HSE06 run on C4Nb7Mo [P3m1] finished: average volume per atom = 14 Å^3/atom
AM05 run on BiAsO4 (bismuth arsenate) [I4_1/a] finished: average volume per atom = 13 Å^3/atom; vs measured: volume 12.58 Å³/atom (diffraction)